formula & symmetry & system & experimental value & method & remark & result \\
\hline
C1 N2 Zn1 & I$\bar{4}$2d & under 6 GPa & - & r2SCANh & - & calculated minimum direct band gap 5.037 eV \\
As2 Ba1 O11 V2 & R$\bar{3}$m & - & - & DD-PBE0 & - & calculated minimum direct band gap 1.803 eV \\
H1 I1 O1 Sr1 & P6$_3$mc & - & - & r2SCAN+D4 & - & calculated minimum direct band gap 4.186 eV \\
Al4 N3 P1 & P$\bar{4}$3m & (001) biaxial strain, ε = +1.5% & - & DFT-HSE06 & - & calculated minimum direct band gap 0.649 eV \\
I2 K1 & C2/m & - & - & RS-DDH & - & calculated minimum direct band gap 3.324 eV \\
ordered Cd$_{0.8}$Hg$_{0.2}$S$_{0.4}$Se$_{0.6}$ & R3m & - & - & DD-r2SCANH & - & calculated minimum direct band gap 1.181 eV \\
O7 Sr2 Ta2 & C2/m & same cell size and shape as Ca$_2$Ta$_2$O$_7$ & unstrained O7 Sr2 Ta2 (Cmcm): band gap 4.5 eV & DFT-r2SCAN & - & calculated minimum direct band gap 5.130 eV \\
MgIn4As4Se & R3m & - & - & GW (G0W0@r2SCAN) & - & calculated minimum direct band gap 0.522 eV \\
ordered Cd$_{0.5}$Hg$_{0.5}$Te & P$\bar{4}$m2 & under 8 GPa & - & DFT-r2SCAN & - & calculated minimum direct band gap 0.658 eV \\
InGa3P3As & Amm2 & +1% uniaxial strain along [001] & - & DFT-HSE06 & - & calculated minimum direct band gap 1.665 eV; energy relative to the unstrained structure 0.616 meV atom⁻¹; stress along the uniaxial loading direction (positive for tension) 0.894 GPa \\
ordered Sc$_{0.75}$In$_{0.25}$N & I4/mmm & under 1.5 GPa & - & DD-RSH-CAM & - & calculated minimum direct band gap 1.915 eV \\
Cs2 I4 In1 Na1 & P2/m & - & - & DFT-HSE06 & - & calculated minimum direct band gap 3.613 eV \\
In1 Si1 Te4 Tl1 Zn1 & I222 & - & - & HISS & - & calculated minimum direct band gap 0.685 eV \\
K3 O1 Rb3 Se2 & Fmm2 & same cell size and shape as Rb$_3$K$_3$OTe$_2$ & - & DFT-r2SCAN & - & calculated minimum direct band gap 1.498 eV \\
Mg1 O6 Sr5 & C2/m & (100) biaxial strain, ε = +1% & - & r2SCAN+D3(BJ)-ATM & - & calculated minimum direct band gap 3.994 eV \\
Pb3 Se1 Te2 & Immm & - & - & DD-PBE0 & - & calculated minimum direct band gap 0.739 eV \\
Bi2TlO4F & C2/m & on the lattice of Bi2InO4F & - & DFT-r2SCAN & - & calculated minimum direct band gap 2.151 eV \\
Ge2 Sr1 Te3 & P$\bar{3}$m1 & - & - & DFT-HSE06 & - & calculated minimum direct band gap 1.590 eV; hole conductivity effective mass (directional harmonic mean) 0.293 m0; G$_{VRH}$ 32.09 GPa; polycrystalline Young's modulus (Hill) 77.88 GPa; C$_{11}$ 83.68 GPa; C$_{12}$ 16.37 GPa \\
Hf1 O8 Sr1 V2 & P$\bar{3}$m1 & - & - & r2SCAN+D3(BJ) & - & calculated minimum direct band gap 3.554 eV \\
F6 Na2 Sn1 & P$\bar{3}$1m & same cell size and shape as Na$_2$TiF$_6$ & - & DFT-PBEsol & - & calculated minimum direct band gap 5.402 eV \\
Pb4SSe2Te & R3m & at 4 GPa & - & DD-r2SCANH & - & calculated minimum direct band gap 0.707 eV \\
InS & Pnnm & -1.2% biaxial strain in the (100) plane & unstrained InS (orthorhombic, Pnnm): smallest direct gap 2.58 eV (single crystal, 10 K, optical absorption) & DFT-PBEsol & doubtful: it relaxed to a cell whose proportions differ from the given one's by over 8% & calculated minimum direct band gap 1.555 eV \\
Sr2SnO4 & Pbam & - & Sr2SnO4 (Cmce): optical gap 4.6 eV (roughly, at an unstated temperature, by optical absorption) & DD-RSH-CAM & - & calculated minimum direct band gap 5.743 eV \\
ordered Mg$_{0.2}$Cd$_{0.8}$Se$_{0.4}$Te$_{0.6}$ & R3m & under 4 GPa & - & B3PW91 & - & calculated minimum direct band gap 1.707 eV \\
LiNbO3-type LiTaO$_3$ & - & -3% uniaxial deformation along [0001] & unstrained LiTaO3 (R3c): smallest direct gap 4.9 eV (298 K) & DFT-r2SCAN & - & calculated minimum direct band gap 4.466 eV \\
ordered Sr$_{0.5}$Ca$_{0.5}$Te & R$\bar{3}$m & - & - & DFT (LDA) & - & calculated minimum direct band gap 2.451 eV \\
LiScAuGa & F-43m & - & - & r2SCANh & - & calculated minimum direct band gap 1.670 eV \\
InGa6P7 & R3m & +1% biaxial strain in the (0001) plane & - & DFT-PBEsol & - & calculated minimum direct band gap 1.018 eV \\
HfSnGe2O8 & Imm2 & - & - & HSEsol & - & calculated minimum direct band gap 3.379 eV \\
Hf3 Pt2 S1 Se9 & P3m1 & -0.5% uniaxial deformation along [1$\bar{1}$00] & - & OFR2 & - & calculated minimum direct band gap 1.091 eV \\
ordered Sc$_{0.5}$In$_{0.5}$N & R3m & (0001) biaxial strain, ε = -0.5% & - & DD-RSH-CAM & - & calculated minimum direct band gap 2.412 eV \\
Ge1 O4 Sr2 & P2$_1$/m & under 4 GPa & - & DD-PBE0+SOC & - & calculated minimum direct band gap 7.040 eV \\